First-principles data

Compound	Space group	System	Method	Remark	Result	lab value
La$_2$FeRuAl$_6$	P4/mmm, no. 123	1/1 superlattice	MACE-MPA-0 (machine-learned potential)	-	incompressibility 89 GPa	-
Co$_2$Cu$_3$Pd$_3$	Pmmm, no. 47	1/1 superlattice	MACE-MPA-0 (machine-learned potential)	-	Hill-averaged shear modulus G$_H$ 57.90 GPa; Hill-averaged Young's modulus 153.9 GPa; Voigt-Reuss-Hill Poisson ratio ν$_{VRH}$ 0.329; longitudinal acoustic velocity (polycrystalline average) 4.806 km s⁻¹; polycrystalline transverse sound velocity 2.426 km s⁻¹; θ$_D$ from elastic constants 342.2 K	-
AgInSe$_2$	R$\bar{3}$m, no. 166	-	PET-OMat-S (machine-learned potential)	-	incompressibility 60 GPa	AgInSe2 (chalcopyrite, I-42d): bulk modulus 42 GPa
CuNiZn$_2$Ge	P2/m, no. 10	1/1 superlattice	PBEsol	-	E$_{form}$ -0.15 eV per atom	-
WCo4Cu	F-43m	-	PBEsol+DMFT	-	calculated bandgap energy 0.00 eV	-
HfTaO$_4$	P2/m, no. 10	-	RPA@r2SCAN	-	E$_{form}$ -2.88 eV per atom	-
CuAu-type NiPt	-	-	PBEsol+SOC	-	density of states within about 0.4 eV of the Fermi energy 1.549 states/eV per atom; largest atomic spin magnetic moment 0.581 Bohr magnetons; magnitude of the largest atomic orbital magnetic moment 0.091 Bohr magnetons	Ni0.5Pt0.5 (alloy, Fm-3m): ordered moment 0.28 μB (for Ni, magnetic diffuse neutron scattering)
Bi2TaVO8	P2/c	2 + 2 superlattice	optB88-vdW	doubtful: it includes the strain energy of another functional's geometry	E$_{form}$ -2.28 eV per atom	-